DFT results

| Crystal | Space group | Theory | Remark | Result | lab value |
|---|---|---|---|---|---|
| Rb2Nb3Br9 | C2/m | r2SCAN+rVV10 | - | rubidium electric field gradient (Vzz) -3.88 ×10²¹ V/m²; (Vxx − Vyy)/Vzz at the Rb site 0.60; magnitude of CQ(Rb) 12.5 MHz; max. NQR freq. (Rb) 6.63 MHz | - |
| Nb2RuPt6 | C2/m | DFT-r2SCAN | - | average Nb Bader charge 1.61 e; average Ru Bader charge -0.06 e; average Pt Bader charge -0.53 e | - |
| HoNiSb | F-43m | DFT-HSE06 | 4f levels left out | calculated bandgap energy 0.4 eV | band gap 0.15 eV (thermal activation gap) |
| Cu2ZnSnSeS3 | P1 | DFT-HSE06 | - | calculated minimum vertical gap between the valence and conduction bands 1.16 eV; calculated band gap with SOC 1.15 eV; calculated spin-orbit-corrected direct band-gap energy 1.15 eV | - |